Task: estimate the r²SCAN+SOC result for a SnGe(10$\bar{1}$0) slab in P6$_{3}$/mmc, no. 194 (d$_{slab}$ = 10.1 Å).
Answer: mean density of states in a window of roughly ±0.2 eV centred on E$_{F}$ 0.389 states/eV per atom

Task: estimate the revPBE result for a ZnMgO$_{2}$(11$\bar{2}$0) slab in P3m1, no. 156 (d$_{slab}$ = 6.5 Å).
Answer: E$_{vac}$ − E$_{VBM}$ 5.7 eV

Q: What does r2SCAN give for hexagonal Pd$_{2}$Ge (remark: doubtful: it includes the strain energy of another functional's geometry)?
A: The formation energy from the elements is -0.5 eV per atom.

Q: What does PBE give for Li4BaN2 in I41/amd?
A: The formation energy from the elements is -0.4 eV per atom.

In experiments on CoVSi (Pnma), the volume is 12.23 Å³/atom (293 K, diffraction).
Task: estimate the PBE result for CoVSi in Pnma, no. 62.
Answer: atomic volume 12 Å3/atom

Q: What does PBEsol give for ZrHfCN in P4/mmm, no. 123?
A: The formation energy from the elements is -1.5 eV per atom.

Q: What does PBEsol give for Mg3ZnSi4N8 in P1?
A: The hole effective mass (harmonic mean over directions) is 1.206 m0 and the ΔH$_{mix}$ relative to ZnSiN$_{2}$ (Pna21) and MgSiN$_{2}$ (Pna21) is -1.290 meV/atom.

Task: estimate the LAK result for a (100) slab of ZrO$_{2}$ (zirconia) in P4$_{2}$/nmc, no. 137 (d$_{slab}$ = 3.6 Å).
Answer: E$_{vac}$ − E$_{VBM}$ 6.5 eV